formula  space group  system  measured  theory  remark  result
MoFeSn  P63/mmc  -  -  SCAN  doubtful: it includes the strain energy of another functional's geometry  energy of formation 0.2 eV per atom
B3 ZnO  -  uniaxial strain ∥ [111]: +1.6%, transverse dimensions constant  -  PBE  -  energy relative to the unstrained cell 1.417 meV/atom; uniaxial stress, positive in tension 3.460 GPa
orthorhombic Ta2NbN3  #46  -  -  r²SCAN+rVV10  -  theoretical band gap 0.0 eV
orthorhombic Cr2BiBr2I  #25  -  -  HSE06  -  largest spin moment on one atom 3.769 μB
Na2RbS3  Amm2  -  -  PET-MAD-S 1.6 (machine-learned potential)  -  volume 27 Å³ per atom
tetragonal Hg4STe3  #115  -  -  Stillinger-Weber (force field)  -  shear modulus (Hill average) 15.83 GPa; Young's modulus (Hill average) 42.74 GPa; elastic constant C11 70.18 GPa; elastic constant C12 32.29 GPa; elastic constant C13 39.63 GPa; elastic constant C33 62.76 GPa
orthorhombic La2S3  #62  +0.5% equibiaxial strain in (001)  -  PET-OMat-S (machine-learned potential)  -  energy relative to the unstrained cell 0.451 meV/atom; mean in-plane stress, positive in tension 0.573 GPa
rhombohedral BeHgS2  #160  -  -  PBE  -  elastic Debye temperature 268.7 K
tetragonal Cu2HfVO4  #123  -  -  LDA  -  density of states within about 0.2 eV of the Fermi level 0.363 states/eV per atom; spin polarisation near the Fermi level 44.65 %; largest spin moment on one atom 2.005 μB
CuPt-ordered In2PAs  R3m  +3% biaxial strain in the (0001) plane  -  PBE  -  lattice constant a 4.412 Å; lattice constant c 20.66 Å; density 4.798 g/cm³; mean distance to the nearest neighbour 2.625 Å; shortest distance from P to its first shell of neighbours 2.584 Å; longest distance from P to its first shell of neighbours 2.660 Å
cotunnite (PbCl2)  -  +4.5% equibiaxial strain in (001)  -  PBE  doubtful  mean electron mass 0.95 electron masses
tetragonal CuMn5O8  #119  -  -  PBE+U  -  largest spin moment on one atom 4.550 μB
cubic CuCl  #225  -  CuCl (P63mc): volume = 21.25 Å³/atom (diffraction)  CHGNet 0.3.0 (machine-learned potential)  -  volume 17 Å³ per atom
WS2  -  freestanding sheet, uniaxial ε = +1% along the shortest lattice translation  -  PBE  -  ionization potential 5.7 eV
CaSrTi2O6  P4/mmm  at 1.5 GPa  -  r2SCAN  -  change in volume -0.768 %
orthorhombic SeBr  #41  2 GPa  -  rev-vdW-DF2  -  theoretical smallest direct gap 1.284 eV
Sc3B5N8  C2  -  -  BLYP  -  mean electron mass 1.06 electron masses
tetragonal TiWO4  #119  -0.75% equibiaxial strain in (001)  -  r2SCAN  -  theoretical band gap 0.0 eV
SnS2  -  freestanding sheet  -  PBE0@PBE  -  theoretical band gap 3.1 eV
monoclinic Ge4SSe3  #6  -  GeS0.25Se0.75 (alloy, Pnma): band gap = 1.27 eV (nanostructure, diffuse reflectance)  PBE0  -  theoretical band gap 2.3 eV
HfZrSe4  -  freestanding sheet, uniaxially strained in-plane by -1.2%, normal to a shortest lattice vector  -  HSEsol  -  theoretical smallest direct gap 0.931 eV
orthorhombic B4N3As  #25  (100) biaxial strain, ε_∥ = +1%, ε_⊥ = 0  -  PBE+D3(BJ)  -  theoretical band gap 0.0 eV
orthorhombic NaLaTi2O6  #38  -  -  PBEsol  -  volume 12 Å³ per atom
monoclinic In6PAs2Sb3  #6  -  -  PET-MAD-S 1.6 (machine-learned potential)  -  shear modulus (Hill average) 22.81 GPa; Young's modulus (Hill average) 59.36 GPa